DFT results

DFT-r2SCAN run on Ca4LiP3N6 in #229 finished: density = 2.780 g/cm3, mean NN distance = 1.916 angstrom, a = 7.436 angstrom, average nearest-neighbor distance at the 2-coordinate P site = 1.566 angstrom
DFT-r2SCAN run on ZnAu4Al3 in #123 finished: density = 12.11 g/cm3, mean NN distance = 2.742 angstrom, a = 3.303 angstrom, lattice constant c = 11.75 angstrom, avg. 1NN shell distance (Al site) = 2.896 angstrom
DFT-PBEsol run on TaNbTi in Imma finished: density = 10.31 g/cm3, mean NN distance = 2.764 angstrom, a = 5.176 angstrom, lattice parameter b = 5.397 angstrom, lattice constant c = 7.420 angstrom, average nearest-neighbor distance at the 12-coordinate Ti site = 2.863 angstrom
DFT-r2SCAN run on L12 Ir3Ti in #221, under biaxial strain of +2% in the (001) plane finished: density = 17.79 g/cm3, mean NN distance = 2.725 angstrom, minimum first-shell distance around Ti = 2.725 angstrom, longest Ti–neighbour distance in the first coordination sphere = 2.777 angstrom, relative change in the (001) interplanar spacing = -1.903 %
DFT-r2SCAN run on NbTi3CN3 in #123 finished: density = 6.044 g/cm3, mean NN distance = 2.151 angstrom, a = 4.302 angstrom, lattice constant c = 4.312 angstrom, average nearest-neighbor distance at the 6-coordinate Nb site = 2.153 angstrom
DFT-r2SCAN run on SnSi2Ge2 in Cm finished: density = 4.472 g/cm3, mean NN distance = 2.438 angstrom, a = 13.49 angstrom, lattice parameter b = 4.060 angstrom, lattice constant c = 9.955 angstrom, lattice parameter β (conventional cell) = 119.3 degrees
DFT-r2SCAN run on CuZr2Sb3 in P-4m2 finished: density = 7.623 g/cm3, mean NN distance = 2.890 angstrom, a = 3.928 angstrom, lattice constant c = 8.631 angstrom, average nearest-neighbor distance at the 9-coordinate Zr site = 2.989 angstrom; vs measured: a = 3.94 Å (powder X-ray diffraction)
DFT-r2SCAN run on GaPtZrLi in #216 finished: density = 9.607 g/cm3, mean NN distance = 2.731 angstrom, a = 6.308 angstrom, average nearest-neighbor distance at the 8-coordinate Ga site = 2.731 angstrom
DFT-HSE06 run on ordered In0.2Sc0.2Ga0.2Al0.4N in #8 finished: density = 4.792 g/cm3, mean NN distance = 1.946 angstrom, a = 16.91 angstrom, lattice parameter b = 3.249 angstrom, lattice constant c = 4.630 angstrom, lattice parameter β (conventional cell) = 105.7 degrees
DFT-HSE06 run on HfBaLi2O4 in #121 finished: density = 5.816 g/cm3, mean NN distance = 2.078 angstrom, a = 5.548 angstrom, lattice constant c = 7.303 angstrom, average nearest-neighbor distance at the 4-coordinate Hf site = 1.958 angstrom
DFT-r2SCAN run on Ga2InSi in #47 finished: density = 5.967 g/cm3, mean NN distance = 2.767 angstrom, a = 2.857 angstrom, lattice parameter b = 3.533 angstrom, lattice constant c = 7.785 angstrom, average nearest-neighbor distance at the 12-coordinate Si site = 2.889 angstrom
DFT-r2SCAN run on CuMo in #59 finished: density = 9.551 g/cm3, mean NN distance = 2.563 angstrom, a = 3.167 angstrom, lattice parameter b = 3.172 angstrom, lattice constant c = 5.520 angstrom, average nearest-neighbor distance at the 12-coordinate Mo site = 2.762 angstrom